First-principles data

formula & symmetry & experiment & theory & average volume per atom [Å³ per atom] \\
\hline
trigonal Cd$_2$SCl$_2$ & No. 164 & - & PET-OMAD-S+D3(BJ) (machine-learned potential) & 21.5 \\
BeZnSeTe & P3m1 & - & DFT (r2SCAN) & 22.7 \\
orthorhombic In$_4$AlSbP$_4$ & No. 44 & - & PET-OMAD-S (machine-learned potential) & 25.9 \\
cubic diamond (carbon) & - & volume 5.67 Å³/atom (diffraction) & CAM-B3LYP & 5.6 \\
tetragonal RuAl$_5$ & No. 140 & - & r²SCAN+rVV10 & 16.4 \\
tetragonal WMo$_2$ & No. 123 & - & MS2 & 15.6 \\
orthorhombic AgInSn & No. 46 & - & HISS & 22.9 \\
tetragonal WVGe & No. 129 & - & mBEEF & 14.2 \\